{"formula": "Cs2SnCoO3", "sg": "Pnma", "xc": "DFT (r2SCAN)", "total magnetic moment per atom [Bohr magnetons per atom]": 0.43}
{"formula": "Cs2PbGeI6", "sg": "P4/mmm, #123", "case": "under 3 GPa pressure", "xc": "hybrid DFT (HSE06)", "calculated band gap Eg [eV]": 0.91}
{"formula": "cubic SrF2", "sg": "Fm-3m", "case": "at 8 GPa", "xc": "PBE+D4", "volume per atom [Å³/atom]": 15.1, "experiment": "SrF2 (Fm-3m) at ambient pressure: volume 16.26 Å³/atom (diffraction)"}
{"formula": "AlB2As2P", "sg": "P3m1, #156", "xc": "MACE-MPA-0 (machine-learned potential)", "G_VRH [GPa]": 34.29, "E_Hill [GPa]": 91.80, "elastic stiffness constant C11 [GPa]": 125.7, "elastic stiffness constant C12 [GPa]": 50.92, "elastic stiffness constant C13 [GPa]": 87.89, "elastic stiffness constant C33 [GPa]": 206.0}
{"formula": "Ti2MoCN2", "sg": "P-3m1, #164", "case": "+2.4% uniaxial strain parallel to [1-100]", "xc": "DFT (r2SCAN)", "volume per atom [Å³/atom]": 10.0}
{"formula": "Ti2RuIrO8", "sg": "Cmm2, #35", "case": "-2% uniaxial strain parallel to [010]", "xc": "DFT (LDA)", "D(E) averaged from about 0.4 eV below to about 0.4 eV above EF [states/eV per atom]": 0.450, "largest single-site spin moment (m_max) [μ_B]": 0.001}
{"formula": "Eu2GaAl3", "sg": "R-3m, #166", "case": "biaxial ε∥ = -0.75%, (0001) plane", "xc": "MACE-MPA-0 (machine-learned potential)", "strain energy [meV/atom]": 1.021, "average in-plane stress (tensile positive) [GPa]": -1.018}
{"formula": "MnCoPdNi", "sg": "Pmmm, #47", "xc": "PET-OMat-S (machine-learned potential)", "lowest zone-center optical phonon frequency (negative if imaginary) [cm-1]": 143.2}
{"formula": "Tl2VCS", "sg": "P-6m2, #187", "xc": "RPBE", "remark": "doubtful: it includes the strain energy of another functional's geometry", "formation enthalpy [eV atom⁻¹]": 0.33}
{"formula": "Nb3VC2", "sg": "P3m1, #156", "case": "under +3% shear between [1-100] and [11-20]", "xc": "hybrid DFT (HSE06)", "calculated band gap Eg [eV]": 0.00}
{"formula": "Li3Ga", "sg": "Fm-3m, #225", "case": "+1% uniaxial strain parallel to [111]", "xc": "DFT-PBE", "D(E) averaged from about 0.2 eV below to about 0.2 eV above EF [states/eV per atom]": 0.402, "average Fermi velocity [10⁵ m/s]": 8.046, "strain energy [meV/atom]": 0.292, "tension-positive uniaxial stress [GPa]": 0.584}
{"formula": "scandium tantalate", "sg": "Cmc2_1, #36", "xc": "DFT-PBEsol", "volume per atom [Å³/atom]": 12.6}
{"formula": "BiAlPAs", "sg": "P3m1", "xc": "DFT-PBE", "formation enthalpy [eV atom⁻¹]": -0.12}
{"formula": "orthorhombic SRO", "case": "-3% uniaxial strain parallel to [001]", "xc": "DFT-PBEsol", "distance from oxygen to the furthest atom in its first coordination sphere [Å]": 1.991, "average lateral strain [%]": 1.184}
{"formula": "TiSi5N8", "sg": "I-4", "xc": "MACE-MPA-0 (machine-learned potential)", "remark": "without LO-TO splitting", "ω_max(Γ) [cm-1]": 827}
{"formula": "molybdenum disulfide", "case": "atomically thin sheet", "xc": "Stillinger-Weber (force field)", "remark": "without LO-TO splitting", "ω_max(Γ) [cm-1]": 506}
{"formula": "CaZnO2", "sg": "P-6m2, #187", "xc": "MACE-MPA-0 (machine-learned potential)", "lowest zone-center optical phonon frequency (negative if imaginary) [cm-1]": -139.9}
{"formula": "iron selenide", "sg": "P4/nmm, #129", "case": "-1.5% uniaxial strain parallel to [110]", "xc": "optB88-vdW", "remark": "doubtful", "volume per atom [Å³/atom]": 18.1, "experiment": "unstrained FeSe (P4/nmm): volume 19.68 Å³/atom (293 K, diffraction)"}
{"formula": "Mg4Ir10CoNiB4", "sg": "P4/m, #83", "xc": "DFT-PBE", "D(E) averaged from about 0.4 eV below to about 0.4 eV above EF [states/eV per atom]": 0.598, "spin polarization near the Fermi level [%]": -15.35, "largest single-site spin moment (m_max) [μ_B]": 1.768}
{"formula": "TaAgCo2", "sg": "P4/mmm", "xc": "DFT (r2SCAN)", "remark": "doubtful", "D(E) averaged from about 0.2 eV below to about 0.2 eV above EF [states/eV per atom]": 0.153}
{"formula": "ScZnTlC2", "sg": "P-4m2, #115", "case": "under 15 GPa pressure", "xc": "DFT-PBE", "volume change [%]": -15.85}
{"formula": "K2In2Cr2O7", "sg": "P-3m1, #164", "xc": "DFT (r2SCAN)", "total magnetic moment per atom [Bohr magnetons per atom]": 0.00}
{"formula": "strontium titanate", "sg": "Amm2, #38", "case": "at the lattice parameters of BaTiO3", "xc": "PBE0", "calculated band gap Eg [eV]": 4.45, "experiment": "unstrained SrTiO3 (Pm-3m): band gap 3.2 eV (powder, photoelectrochemical photocurrent spectrum)"}
{"formula": "HfTi3Si4", "sg": "Pmmn, #59", "xc": "SCAN", "D(E) averaged from about 0.4 eV below to about 0.4 eV above EF [states/eV per atom]": 0.494}